Calculated properties

Compound, Symmetry, System, observed, Method, Calculated VBM–CBM gap [eV]
Ti2VRuN4, P-6m2, -, -, HSE03, 0.00
Sb4S2TeSeCl4, "Cm, No. 8", -, -, HSE06+D3, 1.81
Ba2ZrHfO6, "P4/mmm, No. 123", -, -, DFT-HSE06, 4.87
NiPtAl12, "P-1, No. 2", -, -, DFT-PBEsol, 0.00
Cs2GeCl5Br, "I4mm, No. 107", -, -, DFT-HSE06, 3.28
LaAgSeTe, "R-3m, No. 166", -, -, r2SCAN0, 3.04
Ti3TaTl2C2, "P3m1, No. 156", -, -, HISS+SOC, 0.00
CoAu2Sn2, "P3m1, No. 156", -, -, DFT-HSE06, 0.00
RbNa2Au3BiAs, "R3m, No. 160", -, -, AM05, 0.33
Nb9AsO25, "P4/n, No. 85", -1.5% [110] uniaxial strain, -, DFT-HSE06, 3.78
C9H11NO3, "P1, No. 1", -, -, HSE06+D3, 4.68
Pb2CdS2Se, "Immm, No. 71", -, -, DFT-HSE06, 1.00
Li4SnSiS6, "P1, No. 1", +1.5% [100] uniaxial strain, -, DFT-HSE06, 3.59
Zr2Ag2Ga3Sn, "Fmmm, No. 69", -, -, DFT-HSE06, 0.00
C18H10F2N2O4, "P-1, No. 2", at 2 GPa, -, rVV10, 0.00
C2H7N3O2, "P-1, No. 2", -, -, vdW-DF-cx, 3.67
YBO2Se, Cmc21, -1.2% uniaxial strain along [010], unstrained YBO2Se (Cmc21): band gap 3.45 eV (optical), DFT-HSE06, 3.33
LaInS2, "R-3m, No. 166", "biaxially strained by +3% in the (0001) plane, cell otherwise fixed", -, GW (G0W0 from PBEsol), 2.41
HfNbCGe, P-3m1, "+2.4% biaxial strain in the (11-20) plane, other dimensions held", -, DFT-r2SCAN, 0.00
GaB2NSb2, P3m1, -, -, r2SCAN+SOC, 0.00
MgCdScN, "P2/m, No. 10", -, -, DFT-HSE06, 0.00
Hf4SnS5Se5, "P3m1, No. 156", -, -, HSE06+D3, 0.94
Ca4Zn2N2AsP, "Pm, No. 6", -, -, DFT-PBEsol, 0.64
YHf2Al4, I4/mmm, -1.6% biaxial strain in the (001) plane, -, DFT-r2SCAN, 0.00